Formula, Symmetry, Case, Theory, Remark, Result, expt.
Zn₃SbI₃, Pm, -, r2SCAN meta-GGA, -, lattice parameter a 7.208 angstrom; unit cell dimension b 4.405 angstrom; cell parameter along the c axis 7.549 angstrom; ρ 4.840 g/cm³; average nearest-neighbor distance 2.632 angstrom; conventional unit cell angle β 90.27 °, -
Zr₅Ni₄Al, P4/m, -, r2SCAN meta-GGA, -, cell volume per atom 17.0 Å³ per atom, -
Hf₃InO, Cmcm, "biaxial ε_∥ = +3%, (001) plane", r2SCAN meta-GGA, doubtful, ΔE vs. the undeformed cell 22.26 meV/atom, -
C14H14Cl2N2O4Pt, C2/c, at 4.5 GPa, HSE06+D3, doubtful, orientationally averaged effective hole mass (harmonic average) 2.837 m_0, -
MnFeAu₄Ga₂, P4/mmm, -, DFT-LDA, -, theoretical band gap 0.00 eV, -
Sr₃Al₂Ge₂, Immm, "biaxial ε_∥ = -1.5%, (100) plane", DFT-LDA, -, DOS near E_F (about ±0.2 eV) 0.294 states/eV per atom, -
Pb₅SnSe₆, P3̄m1, "biaxial ε_∥ = +2%, (112̄0) plane", SevenNet-0 (machine-learned potential), -, ΔE vs. the undeformed cell 4.826 meV/atom; average in-plane stress (tensile positive) 1.265 GPa, -
WVS4, Cm, -, r2SCAN+D3(BJ), -, cell volume per atom 17.4 Å³ per atom, -
CaAl₂S₄ (calcium thioaluminate), I422, uniaxial [100] strain of +0.8%, DFT-LDA, doubtful, orientationally averaged effective hole mass (harmonic average) 1.091 m_0, -
antiperovskite Ba₃SnO, Pm3̄m, "biaxial ε_∥ = +3.6%, (110) plane", r2SCAN meta-GGA, -, cell volume per atom 34.5 Å³ per atom, unstrained Ba3SnO (Pm-3m): volume 32.34 Å³/atom (diffraction)
Sc5Pb4, C2/m, -, DFT-LDA, -, formation energy from the elements -0.47 eV/atom, -
TaPt, Pm3̄m, -, WC, -, reflectance R at λ = 589 nm 80.97 %; refractive index n (λ = 589 nm) 0.655; imaginary refractive index (589 nm) 3.320; refractive index n (λ = 193 nm) 1.679; imaginary refractive index (193 nm) 2.603, -